First-principles data

Ni2MoSe5 (C2/m)
functional: r2SCAN+rVV10
largest atomic magnetic moment: 0.62 μ_B
spontaneous magnetization: 0.00 T
abs(P(EF)): 0.00 %
energy gain of the FM state over the most stable alternative spin configuration: -11 meV per magnetic atom

Na4CaCd3Zr2O10 (C2/m)
functional: HSE
net magnetization: 0.0 Bohr magnetons per atom

Ti3Ni2B6 (Cmmm)
functional: r²SCAN
formation energy: -0.7 eV/atom

Mn2Co3Si (Cmmm)
functional: r²SCAN
bulk elastic modulus: 210 GPa

WSb2Se5 (C2)
functional: r2SCAN+rVV10
formation energy: -0.3 eV/atom

Cs2Se2O7 (001) (P2_1)
functional: r²SCAN
valence band maximum below the vacuum level: 6.8 eV

Ca2TeBr2 (P-3m1)
functional: r2SCAN+rVV10
modulus of rigidity: 13 GPa
elastic modulus (E): 32 GPa

ZrSeS (P2_1/m), start: r²SCAN
functional: GW (G₀W₀@r2SCAN)
computed Eg: 1.6 eV
experiment: ZrSeS (alloy, P-3m1): band gap 1.32 eV (optical absorption)

Na4NbO5 (C2/c)
functional: HSE
computed minimum direct band gap: 1.95 eV

Cs2KOsO6 (Fmm2)
functional: r²SCAN
V/N: 19 Å³ per atom

Cs2SnI4 (Cmce)
functional: HSE
computed minimum direct band gap: 1.32 eV
computed band gap in the presence of spin-orbit coupling: 1.12 eV

Cu5FeAlRh5O13 (P3m1)
functional: r2SCAN+U
formation energy: -1.2 eV/atom

TiNb2Mn4Al (P4/mmm)
functional: r²SCAN
formation energy: -0.1 eV/atom

Mn7Fe16O32 (P-1)
functional: r2SCAN+U
V/N: 11 Å³ per atom

Ti3W5Ir2 (105) (P4/mmm)
functional: r²SCAN
γ_surf: 2.8 J/m^2

LiMgCdAlTe4 (I-4)
functional: r2SCAN+rVV10
V/N: 32 Å³ per atom